Computed values

## CsTi₃Bi₅ (P6/mmm)
vdW-DF2 results
heat of formation: -0.2 eV atom⁻¹

## CoB (Pnma)
revTPSS results
heat of formation: -0.5 eV atom⁻¹

## D022 TaPd3 (I4/mmm)
rVV10 results
heat of formation: -0.5 eV atom⁻¹
experiment: formation enthalpy = -144.4 kJ/mol (direct synthesis calorimetry at 1473 K)

## CaZnOS (P6₃mc)
r2SCAN meta-GGA results
heat of formation: -2.1 eV atom⁻¹

## beta-SrCN₂
optB88-vdW results
heat of formation: -1.0 eV atom⁻¹
experiment: SrCN2 (phase not stated): formation enthalpy = -72.5 kcal/mol (298 K)

## CdMoTeO₆ (P-42₁m)
BEEF-vdW results
heat of formation: -1.5 eV atom⁻¹

## D024 TiPd₃
DFT (PBEsol) results
heat of formation: -0.7 eV atom⁻¹
experiment: formation enthalpy = -260 kJ/mol

## orthorhombic CrB
MACE-MPA-0 (a learned potential that was trained on PBE), at its own relaxed structure and not DFT's results
heat of formation: -0.6 eV atom⁻¹
experiment: formation enthalpy = -75.3 kJ/mol (298.15 K)

## tetragonal Mn₂Sb
vdW-DF2 results
heat of formation: 0.2 eV atom⁻¹
experiment: formation enthalpy = -7.8 kcal/mol (298 K)

## Ba(IO₃)₂·H₂O (C2/c)
LAK results
heat of formation: -1.2 eV atom⁻¹
experiment: formation enthalpy = -316 kcal/mol for Ba(IO3)2(H2O), or -1.142 eV/atom (298 K)

## Cs2ZnSn3Se8 (P212121)
optB88-vdW results
heat of formation: -0.7 eV atom⁻¹

## antifluorite Na2S (Fm-3m)
DFT-LDA results
heat of formation: -1.1 eV atom⁻¹
experiment: formation enthalpy = -364.8 kJ/mol (298 K)

## Ca10Ge16B6O51 (Pba2)
DFT-LDA results
heat of formation: -2.6 eV atom⁻¹

## rock-salt NbC (Fm-3m)
LAK results
heat of formation: -0.6 eV atom⁻¹
experiment: formation enthalpy = -140.6 kJ/mol (face-centred cubic)

## full-Heusler Ni₂HfSn
r2SCANh results
heat of formation: -0.5 eV atom⁻¹

## Co₂B (I4/mcm)
DFT (PBE) results
heat of formation: -0.2 eV atom⁻¹

## α-MoSi2 (I4/mmm)
DFT (PBE) results
heat of formation: -0.5 eV atom⁻¹
experiment: formation enthalpy = -132 kJ/mol (298 K, Knudsen effusion)

## KEuSiS₄ (P2₁)
revPBE results
heat of formation: -1.2 eV atom⁻¹

## SrGa₂S₄ (Fddd)
revPBE results
heat of formation: -1.1 eV atom⁻¹

## CsSCN (Pnma)
rev-vdW-DF2 results
heat of formation: -0.5 eV atom⁻¹
experiment: formation enthalpy = -0.542 eV/atom (298 K, thiocyanate)

## Ba₂GdInSe₅ (Cmc2₁)
r2SCANh results
heat of formation: -2.0 eV atom⁻¹

## NaCl-type CsF
DFT (PBEsol) results
heat of formation: -2.7 eV atom⁻¹
experiment: formation enthalpy = -553.5 kJ/mol (cubic, 298 K)

## CoP₃ (Im-3)
r2SCAN+D3 results
heat of formation: -0.6 eV atom⁻¹
experiment: formation enthalpy = -204.6 kJ/mol (298 K)

## Li2In2SiSe6 (Cc)
LAK results
heat of formation: -0.9 eV atom⁻¹